First-principles data

When Cu3Rh in Pm-3m is calculated with DFT (r2SCAN), the mean Bader basin volume V_Bader of Rh is 15.5 Å3 and the mean Bader basin volume V_Bader of Cu is 11.0 Å3.

When C9H20LiN3O2S in P-1 is calculated with r²SCAN+rVV10, the per-atom electron population of the occupied H(1s) states is 0.7, the normalized first moment of the occupied H 1s projected density of states about the VBM is -5.56 eV, the per-atom electron population of the occupied S(3p) states is 1.6 and the normalized first moment of the occupied S 3p projected density of states about the VBM is -7.46 eV.

When Al4Au3La2Sb in P-4m2 is calculated with DFT (r2SCAN), the lightness in the CIE L*a*b* color space is 78, the a* is -1, the CIE b* is -1 and the CIELAB chroma C* is 1.

We ran DFT (r2SCAN) on PtSc2Ge2 in C2/m and found that its nearest-neighbour Pt–Ge distance is 2.47 Å and its nearest-neighbour Sc–Ge distance is 2.82 Å.

When Na2NiSi4O10 in P-1 is calculated with r²SCAN+U, the average Bader charge of Na is 0.90 e, the average Bader charge of Ni is 1.38 e, the average Bader charge of Si is 3.33 e and the average Bader charge of O is -1.65 e.

We ran hybrid DFT (HSE06) on Ra2SrS3 in P-3m1 and found that its theoretical smallest direct gap is 3.42 eV, its theoretical band gap with SOC is 3.19 eV and its theoretical minimum direct band gap with spin-orbit coupling is 3.27 eV.

We ran r²SCAN+rVV10 on BiLaSb2 in P4/mmm and found that its C11 is 70.8 GPa, its C12 is 49.0 GPa, its C13 is 61.4 GPa, its C33 is 80.9 GPa, its C44 is 34.1 GPa and its C66 is 5.6 GPa.

We ran DFT (r2SCAN) on La2RuAl3 in P63/mmc (remark: metallic, and in good metals electrons carry most of the heat) and found that its B/G is 1.74, its longitudinal sound velocity is 4.94 km s⁻¹, its transverse acoustic velocity is 2.82 km s⁻¹, its Debye velocity is 3.13 km s⁻¹, its T_D is 337 K and its κ_L,min is 0.77 W/m·K.

When V2KCs3Br9 in C2/m is calculated with r²SCAN+U+rVV10, the average electron effective mass is 32.00 m₀.

We ran r²SCAN+rVV10 on SiPI in Pca21 and found that its electron effective mass parallel to the layers is 0.59 m₀, its DOS effective mass m_d* of the conduction band is 2.2 m₀, its N_c at room temperature is 8.3e+19 cm⁻³, its energy difference between the first and second conduction bands is 0.00 eV, its m_h* is 1.2 m₀ and its hole effective mass parallel to the layers is 1.2 m₀.

When Mg2CaSe3 in Immm is calculated with DFT (r2SCAN), the energy offset between the first and second valence bands is 0.02 eV.

When ZnPtSr in P4/nmm is calculated with DFT (r2SCAN), the orbital-resolved DOS at E_F for Sr 4d (eV⁻¹ per Sr atom) is 0.19, the orbital-resolved DOS at E_F for Pt 5d (eV⁻¹ per Pt atom) is 0.11 and the orbital-resolved DOS at E_F for Zn 3d (eV⁻¹ per Zn atom) is 0.002.

We ran DFT (r2SCAN) on Ti8Mo2Rh in C2/m and found that its lightness in the CIE L*a*b* color space is 79, its a* is 2, its CIE b* is 2 and its CIELAB chroma C* is 3.

We ran DFT (r2SCAN) on FeAu2 in C2/m and found that its orbital-resolved DOS at E_F for Fe 3d (eV⁻¹ per Fe atom) is 0.72 and its orbital-resolved DOS at E_F for Au 5d (eV⁻¹ per Au atom) is 0.098.

We ran hybrid DFT (HSE06) on Rb5Fr2O2Br3 in I4/mmm and found that its theoretical E_gap is 1.8 eV.

We ran DFT (r2SCAN) on ZnPdMgBa in R3m and found that its C11 is 76.9 GPa, its C12 is 44.8 GPa, its C13 is 18.8 GPa, its C33 is 59.8 GPa, its C44 is 9.5 GPa and its C14 is -3.3 GPa.

We ran DFT (r2SCAN) on Al4In2La3 in C2/m and found that its C11 is 114 GPa, its C12 is 36.0 GPa, its C13 is 25.1 GPa, its C22 is 146 GPa, its C23 is 36.1 GPa and its C33 is 124 GPa.

When ZnC8O4F4·4H2O in P-1 is calculated with r²SCAN+rVV10, the valence-band hole effective mass at an angle of 3° to a is 6.1 m₀ and the m_h* (16° from b*) is 36 m₀.

When SnPd14Sb in P4/mmm is calculated with DFT (r2SCAN), the lightness in the CIE L*a*b* color space is 82, the a* is 1, the CIE b* is 2 and the CIELAB chroma C* is 3.

When ordered Sr0.5Ca2.5Mg in Immm is calculated with DFT (r2SCAN), the volume is 40 Å3/atom.

We ran r²SCAN+SOC on Zn4CsSbO7 in P6_3mc and found that its spin-orbit-induced spin splitting in the valence band is 8 meV and its CB spin splitting is 0.00 meV.

We ran r²SCAN+rVV10 on C10H8Cl4N2Zn in P-1 and found that its energy above the hull (EAH) is 294 meV atom⁻¹, its cohesive energy per atom is 4.71 eV atom⁻¹ and its volumetric mass density is 1.90 g cm⁻³.

When Zn2Pd2Ca in I4/mmm is calculated with DFT (r2SCAN), the (ρλ)_max (worst transport axis) is 17.1 ×10⁻¹⁶ Ω m².

When L12 Pd3Co is calculated with r²SCAN+SOC, the spin contribution to the magnetization is 0.62 T. Experiment gives Pd3Co (phase not stated) a saturation moment per atom of 0.85 μB (extrapolated to 0 K and infinite field, magnetic induction).

We ran hybrid DFT (HSE06) on BaSb2B2O7 in R32 and found that its theoretical smallest direct gap is 4.14 eV, its theoretical band gap with SOC is 3.58 eV and its theoretical minimum direct band gap with spin-orbit coupling is 4.02 eV.

When Sr6Ba7 in Cm is calculated with DFT (r2SCAN), the saturation magnetisation μ_0M_s is 0.001 T and the spin polarisation at the Fermi level is 5 %.

We ran DFT (r2SCAN) on Ag3Y4 in I4/mmm and found that its average Bader charge of Y is 1.07 e and its average Bader charge of Ag is -1.29 e.

When Sn2InMg3 in Cmmm is calculated with DFT (r2SCAN), the electronic density of states at the Fermi level N(E_F) is 0.39 per eV per atom.

We ran r²SCAN+rVV10 on C10H24AlN3 in P-1 and found that its theoretical smallest direct gap is 4.55 eV.

We ran r²SCAN+rVV10 on CrGa2S4 in P-1 and found that its electron effective mass parallel to the layers is 0.31 m₀, its DOS effective mass m_d* of the conduction band is 0.58 m₀, its N_c at room temperature is 1.1e+19 cm⁻³, its separation between the lowest conduction band and the next one of the same spin is 0.17 eV, its m_h* is 3.3 m₀ and its hole effective mass parallel to the layers is 2.6 m₀.

When CdAcIO6 in P312 is calculated with DFT (r2SCAN), the size of the I NMR quadrupolar coupling C_Q is 9.21 MHz, the highest ν_NQR(I) is 2.76 MHz, the electric field gradient V_zz at O is 14.0 ×10²¹ V/m², the (V_xx − V_yy)/V_zz at the O site is 0.32, the size of the O NMR quadrupolar coupling C_Q is 8.69 MHz and the highest ν_NQR(O) is 2.56 MHz.

We ran r²SCAN+U on PbV2P4O14 in P-1 and found that its volume is 12 Å3/atom. As measured, it has a volume of 12.33 Å³/atom (diffraction).